When Sb4Se3Te3 (C2/m) is calculated with GGA-PBEsol, the E_form is -0.18 eV atom⁻¹. We ran DFT-LDA on Sr2PbAl3Ge3H3 (R3) and found that its E_form is -0.36 eV atom⁻¹. When ordered Hf0.5Zr0.5Se2 (R-3m) is calculated with rev-vdW-DF2 (remark: doubtful: it includes the strain energy of another functional's geometry), the E_form is -1.05 eV atom⁻¹. We ran GGA-PBE on HfSnO4 (P2_1/m) (remark: doubtful: it includes the strain energy of another functional's geometry) and found that its E_form is -2.43 eV atom⁻¹. When a sheet of NbW3S4Se4 is calculated with GGA-PBEsol, the E_form is -0.80 eV atom⁻¹. When ordered Cs0.75Rb0.25GaS2 (C2) is calculated with PBE+D3, the E_form is -1.27 eV atom⁻¹. When Co2CuAl (C2/c) is calculated with MACE-MPA-0 (machine-learned potential), the E_form is -0.11 eV atom⁻¹. We ran GGA-PBEsol on Y4SO5 (P21212) and found that its E_form is -3.28 eV atom⁻¹. When LuAlO3 (LuAP) (R3c) is calculated with PBE+D4 (remark: doubtful: it includes the strain energy of another functional's geometry), the E_form is -3.36 eV atom⁻¹. We ran GGA-PBE on tetragonal lanthanum dicarbide and found that its E_form is -0.25 eV atom⁻¹. In the lab, it shows a formation enthalpy of -17 kcal/mol (298 K). When CuZr2 (I4/mmm) is calculated with DFT-LDA (remark: doubtful: it includes the strain energy of another functional's geometry), the E_form is -0.15 eV atom⁻¹. Experiment gives it a formation enthalpy of -33 kJ/mol (by calorimetry). When a nanosheet of ordered SnSTe0.75Se0.25 is calculated with PET-OMAD-S (machine-learned potential), the E_form is -0.23 eV atom⁻¹.